3R-CuAlO2, +0.8% [11-20] uniaxial strain
functional: PBEsol
atomic volume: 10.0 Å³ per atom
expt.: unstrained CuAlO2 (R-3m): volume 10.04 Å³/atom (diffraction)